Simulation summary

indium monotelluride, sheet by GGA-PBEsol (remark: doubtful) => electron effective mass 0.14 m0
cubic GeTe (Fm-3m) by LDA => volume per atom 24.9 Å³ per atom [experimental value: volume = 27.16 Å³/atom (diffraction)]
trigonal Sr$_3$HfTi$_2$O$_9$ (P$\bar{3}$m1) by LDA => density 6.222 g cm⁻³, mean NN distance 2.096 angstrom, unit cell dimension a 5.550 angstrom, cell length c 6.816 angstrom, average Hf-site bond length (6 nearest neighbors) 2.028 angstrom
orthorhombic PdAuCu$_2$Sn$_2$ (Cmcm) by PET-OMAD-S (machine-learned potential) => G$_H$ 26.01 GPa, Young's modulus E in the Hill approximation 72.50 GPa, maximum phonon frequency at Γ (simulation cell) 215.8 cm-1, energy difference ΔE with respect to the I4mm ordered configuration 2.509 meV atom⁻¹
hexagonal Sc$_2$TaSbN$_4$ (P$\bar{6}$m2) by GGA-PBEsol => electronic DOS in a window of about ±0.2 eV centered on the Fermi energy 0.193 states/eV per atom
hexagonal ScRuGe (P$\bar{6}$2m), -2.4% isotropic strain within the (0001) plane by LDA => average of the two in-plane principal stresses (tension taken as positive) -6.364 GPa
trigonal LiBaLaHf$_3$O$_9$ (P3m1) by GGA-PBE (remark: doubtful) => electron effective mass 1.60 m0
orthorhombic ordered SnS$_{1.5}$Se$_{0.5}$ (Pmc2$_1$), under uniaxial strain of +1.2% in the [010] direction by PBE+D3(BJ) => unit cell dimension a 3.700 angstrom, b-axis lattice constant 6.491 angstrom, cell length c 11.78 angstrom, density 4.845 g cm⁻³, mean NN distance 2.610 angstrom, shortest S–neighbor distance in the first coordination shell 2.587 angstrom
orthorhombic Ti$_2$HfMoSi$_4$ (Pmm2) by r²SCAN => unit cell dimension a 3.562 angstrom, b-axis lattice constant 7.403 angstrom, cell length c 4.697 angstrom, density 6.469 g cm⁻³, mean NN distance 2.566 angstrom
α-quartz germania (P3$_2$21) by GGA-PBEsol (remark: doubtful) => E − E(P6222) -85.92 meV atom⁻¹
PbGeCSi (P3m1), -2.4% biaxial strain in the (0001) plane by GGA-PBEsol => strain energy E$_s$ 15.40 meV atom⁻¹, average of the two in-plane principal stresses (tension taken as positive) -5.344 GPa
tetragonal CZTS (I$\bar{4}$), -0.8% isotropic strain within the (001) plane by PET-OMat-S (machine-learned potential) => volume per atom 20.2 Å³ per atom [experimental value: unstrained Cu2ZnSnS4 (I-4): volume = 20.02 Å³/atom (293 K, diffraction)]
tetragonal SnCdSeTe (P4/mmm) by GGA-PBEsol => volume per atom 26.7 Å³ per atom
tetragonal ordered Hf$_{0.5}$Zr$_{0.5}$O$_2$ (P$\bar{4}$m2), +2.25% shear, axes [001] and [110] by PET-OMat-S (machine-learned potential) => strain energy E$_s$ 0.287 meV atom⁻¹, stress in shear 0.332 GPa
orthorhombic Fe$_2$CoNi (Pmm2), +2.4% shear, axes [001] and [010] by GGA-PBE => net magnetization 1.82 μ_B/atom
orthorhombic CrTiZrN$_3$ (Imm2) by GGA-PBE => formation energy -1.27 eV per atom